Simulation summary

GGA-PBE gives a neutral missing germanium atom (site 3 of 3) in monoclinic Ge3 N8 Si1 Sn2 [Pm, no. 6] (28-atom simulation cell, with respect to the elemental phases) (remark: doubtful: it includes the strain energy of another functional's geometry) a ΔEf of 7.53 eV.
GGA-PBEsol gives the (0 0 1) surface of tetragonal Ag1 Cu1 Sn1 [I4/mmm, no. 139] (d_slab = 19.9 Å) a surface formation energy of 0.87 J m⁻².
GGA-PBEsol predicts that a neutral gallium antisite on the aluminum site (site 3 of 5) in monoclinic Al5 Ga1 Sb6 [Pm, no. 6] (24-atom simulation cell, with respect to the elemental phases) has a ΔEf of 0.00 eV.
GGA-PBEsol gives the (001) surface of stishovite (SiO2) [P42/mnm] (5.4 Å film) an IP of 7.97 eV. Experimentally, SiO2 (amorphous) has an ionisation energy of 9.4 eV.
HSE06@PBE gives CdIn2S4 [I41/amd] a calculated largest Eg near the Fermi energy of 1.929 eV and a calculated HOMO-LUMO energy gap ΔEHL of 1.929 eV. Measurements on CdIn2S4 (spinel, Fd-3m) find a band gap of 2.3 eV.
GGA-PBE predicts that a 2D sheet of trigonal S1 Se1 W1 [P-3m1, no. 164] (5 layers thick) has a calculated Eg of 0.82 eV. In the lab, S1 Se1 W1 (P3m1) shows an optical gap of 1.84 eV (film, 1 layer, photoluminescence band centre).
PET-OMat-S+D3(BJ) (machine-learned potential) predicts that a 2D sheet of 3R-tungsten(IV) sulfide [R3m, no. 160] (4 layers thick) has a cleaving energy of 0.54 J m⁻².
WC gives the (11-20) surface of BaS [P63/mmc] (4.4 Å film) (remark: doubtful: it includes the strain energy of another functional's geometry) a surface formation energy of 0.55 J m⁻².
MACE-MPA-0 (machine-learned potential) gives BaPbO3 [Imma] a formation enthalpy of -1.85 eV/atom.
GGA-PBEsol gives neutral interstitial platinum in trigonal platinum ditelluride [P-3m1, no. 164] (27 atoms per supercell) an electronic density of states near the Fermi level (within about 0.4 eV) of 0.437 states/eV per atom.
GGA-PBEsol predicts that wurtzite aluminum monophosphide has a cell volume per atom of 20.5 Å³/atom.
optB88-vdW predicts that a neutral missing ruthenium atom in orthorhombic monostrontium ruthenate [Cmcm, no. 63] (30 atoms per supercell) has an electronic density of states near the Fermi level (within about 0.4 eV) of 0.727 states/eV per atom.
GGA-PBEsol predicts that a 2D sheet of SmSI-type hafnium chloronitride (2 layers thick) has an electron affinity (EA) of 4.32 eV.
DFT-LDA predicts that the (1 1 0) surface of B2 ruthenium monoaluminide (d_slab = 12.6 Å) (remark: doubtful: it includes the strain energy of another functional's geometry) has a surface formation energy of 2.69 J m⁻².
GGA-PBEsol predicts that monoclinic Co1 Cu1 [C2/m, no. 12] has an electronic density of states near the Fermi level (within about 0.2 eV) of 0.953 states/eV per atom, a spin polarization P close to the Fermi level of -62.55 % and a maximum spin magnetic moment on a single atom of 1.616 Bohr magnetons.
GGA-PBEsol predicts that a neutral tungsten antisite on the tellurium site in a sheet of Se1 Te1 W1 (+1.2% in-plane biaxial strain, 36-atom supercell) has a net spin magnetic moment per cell of 2 Bohr magnetons and a maximum spin magnetic moment on a single atom of 0.858 Bohr magnetons.